At the r²SCAN level, PtCo4TiHf4CaSb6 in No. 156 shows a theoretical density of 9.56 g cm⁻³ and a cohesive energy per atom of 5.02 eV/atom.
At the r2SCAN+rVV10 level, Ga5P3Se3 in No. 25 shows a volume of 22.1 Å³ per atom.
At the r²SCAN level, the zirconium manganese cobalt arsenide ZrMnCo2As2 in No. 122 shows a formation energy per atom of -0.52 eV/atom.
At the r2SCAN+U level, the manganese gold oxide Mn3Au4O8 in No. 92 shows a formation energy per atom of -1.02 eV/atom.
At the HSE level, Si3F10 in No. 5 shows a calculated minimum vertical gap between the valence and conduction bands of 3.26 eV, a theoretical density of 1.79 g cm⁻³ and a decomposition energy ΔEd (compound minus competing phases) of 48 meV/atom.
At the r2SCANh level, the praseodymium iron oxide PrFeO4 in No. 14 (remark: 4f moments left out) shows a maximum local magnetic moment of 2.32 Bohr magnetons, a μ_0M_s of 0.00 T and a min(E_non-FM) − EFM of -21 meV per magnetic atom.
According to HSE, AlCdAuLi3As3 in No. 20 has a volume of 18.7 Å³ per atom.
At the r2SCAN+rVV10 level, ordered Ba1.5Sr1.5Ag2Te7(0001) in No. 147 shows a surface formation energy of 0.44 J/m^2.
According to r2SCAN, at 300 K with vibrations, the Fe-Co-Ga compound Fe2CoGa in No. 216 has a r2SCAN volume at 300 K including vibrational effects of 11.94 Å³ per atom. In experiments on Fe2CoGa (Fm-3m), the volume is 11.99 Å³/atom (diffraction).
According to PBEsol+U, Nb3FeBa2Rb2O12 in No. 160 has a minimum principal converse piezoelectric coefficient d with the field along the polar axis of 12.4 pC/N, a maximum thickness-shear mode (TSM) coupling k² of 44.5 %, a largest thin-film transverse piezoelectric coefficient e31,f of 10.38 C/m2 and a maximum energy harvesting figure of merit e31,f²/ε of 35.2 GPa.
According to HSE, Ni(ClO3)2 in P21 (temperature: 300) has a HSE06-BTE ratio of four-phonon to total scattering for heat-conducting modes at T = 300 K of 44.9 % and a mean free path above which phonons carry half of the heat at 300 K (Boltzmann transport, HSE06) of 14.7 nm.
At the r2SCAN+rVV10 level, the thallium yttrium telluride TlYTe4 in No. 125 shows a volume of 32.9 Å³ per atom.
According to r²SCAN, the lead hafnium oxide PbHfO3 in No. 148 has a volume of 17.4 Å³ per atom. In the lab, PbHfO3 (Pbam) shows a volume of 13.97 Å³/atom (diffraction).
According to r2SCAN+rVV10, the actinium tin oxide Ac5Sn3O in No. 193 has a volume of 32.4 Å³ per atom.
At the r²SCAN level, the actinium aluminum oxide AcAlO3 in No. 221 shows a volume of 11.5 Å³ per atom.
According to AMSET (on r2SCAN's bands), ordered ZnGa1.25Al0.75O4 in No. 166 (wavelength: 213, thickness: 1000, diameter: 30, bias: 2, gap: G0W0, bands: semilocal) has an electron drift mobility in the photodiode of 276.8 cm²/Vs and a mobility μp of holes in the photodiode material of 20.0 cm²/Vs.
At the r2SCAN+rVV10 level, B6As in No. 166 shows a bulk modulus of 193 GPa. Experiment gives B6As (R-3m) a bulk modulus of 150 GPa (powder, 300 K, synchrotron X-ray diffraction in a diamond anvil cell).
According to MPB, on r2SCAN with the gap of HSE06, MgBeGeB5 in Cmce (remark: the shortest wavelength that was tried) has a lower wavelength bound of a waveguide's anomalous-dispersion regime of 679 nm.
At the r²SCAN level, the Ca-Pd-In compound CaPd2In in No. 225 shows a calculated VBM–CBM gap of 0.00 eV.
According to r²SCAN, the Mg-Ta-W-Au compound Mg4Ta3W2Au5 in No. 123 has a magnetic moment of 0.00 μ_B/atom.
According to r²SCAN, ordered Mg0.75Hg0.25As4 in No. 5 (temperature: 300) has a lattice thermal conductivity along the c axis at 300 K (BTE, r2SCAN) of 0.56 W m⁻¹ K⁻¹.
According to r2SCAN+rVV10, Cs2N4O3 in No. 160 has a calculated VBM–CBM gap of 3.34 eV.
At the r²SCAN level, BaAgCuGeTe4 in P31 shows a theoretical density of 5.68 g cm⁻³, a decomposition energy ΔEd (compound minus competing phases) of 26 meV/atom and a cohesive energy per atom of 3.33 eV/atom.
At the r²SCAN level, Al3BS6(10-11) in No. 173 shows a surface formation energy of 0.49 J/m^2.